Computed values

crystal, symmetry, system, method, remark, electron work function [eV], lab value
Ga2GeTe, #160, "(11-20) face, 6.2-Å-thick slab", DFT-LDA, -, 4.93, -
platinum palladium silicide (PtPdSi4), #166, "(11-20) face, 8.7-Å-thick slab", GGA-PBEsol, -, 4.64, -
MoP2, C2/m, "(100) surface, 11.1 Å film", DFT-LDA, -, 4.85, -
vanadium niobium oxide (VNbO4), #119, "(100) face, 7.7-Å-thick slab", GGA-PBEsol, -, 4.44, -
Fe5Co4Ni, P4/mmm, "(110) surface, 7.9 Å film", WC, -, 4.66, -
SrRu2As2, I4/mmm, "(100) surface, 8.3 Å film", DFT-LDA, -, 4.27, -
MoReS2Te2, #8, "sheet, 1L", PBE+rVV10L, doubtful, 4.05, -
RuRh intermetallic, #12, "(001) face, 4.6-Å-thick slab", GGA-PBE, -, 4.66, -
Mo3Al, Immm, "(010) surface, 6.6 Å film", GGA-PBEsol, -, 4.87, -
silver copper sulfide (AgCuS2), #14, "(010) face, 4.8-Å-thick slab", GGA-PBEsol, -, 5.83, -
lutetium diboride (LuB2), -, "(11-20) film, roughly 10 Å in thickness, outermost Lu sites occupied by Zr", GGA-PBEsol, -, 3.87, -
CuSnO2, P4mm, "sheet, 2 layers", DFT-LDA, doubtful, 5.01, -
Ga4Te2SeS, -, "Ge substituting for Ga (next to 1 Ga, 1 S and 2 Te) in a sheet, 6.25% Ge", GGA-PBE, -, 3.96, -
ordered Sn0.5Ge0.5STe, -, sheet, rev-vdW-DF2, doubtful, 5.41, -
ThPb intermetallic, #166, "(11-20) face, 8.7-Å-thick slab", DFT-LDA, -, 3.47, -
platinum nickel silicide (PtNiSi2), #31, "(100) face, 3.5-Å-thick slab", GGA-PBE, -, 4.54, -
CaCo2Ge2, I4/mmm, "(101) surface, 7.4 Å film", GGA-PBE, -, 4.26, -
ordered Hf0.5Ti0.5SSe, #6, "sheet, 1L", PBE+D3(BJ), -, 5.37, -
zinc nickel telluride (ZnNiTe2), #164, "(10-10) face, 11.0-Å-thick slab", GGA-PBEsol, -, 4.79, -
Nb, Im-3m, "(110) surface, 11.5 Å film", SCAN, -, 4.61, work function 4.63 eV ((110) face)
Ti2CN, P4/mmm, "(110) surface, 8.5 Å film", r²SCAN, -, 3.43, -
gamma′-TaCo3, -, "(111) face, 6.2-Å-thick slab", WC, -, 4.72, -
L12 AuCu3, -, "(111) face, 12.9-Å-thick slab", GGA-PBE, -, 4.46, -
cobalt nickel tin silicide (CoNiSnSi), #99, "(110) face, 4.5-Å-thick slab", DFT-LDA, -, 4.77, -